Formula	Space group	Case	Method	Volume [Å³ per atom]	observed
Al6P2AsSb3	P3m1	-	SevenNet-l3i5 (machine-learned potential)	25.7	-
tetragonal Au3 Ga4 Pd1 Y2	P-4m2	-	r2SCAN+rVV10	19.0	-
orthorhombic Cd4 Hg2 S1 Se1 Te4	C222	(001)-plane biaxial strain: +1%	r²SCAN	32.7	-
tetragonal Al5 Hf1 Mn2	I4/mmm	-	SevenNet-0 (machine-learned potential)	15.2	-
tetragonal As1 S1 U1	P4/nmm	-	r²SCAN	21.3	volume = 20.18 Å³/atom (diffraction)
tetragonal tungsten digermanide	I4/mmm	(001)-plane biaxial strain: +3.6%	r²SCAN	15.9	-
tetragonal Mo1 Nb3 Ru2	P4/mmm	-	MACE-MPA-0 (machine-learned potential)	16.4	-
cubic Hg3 Mg1 S4	P-43m	-	HISS	24.6	-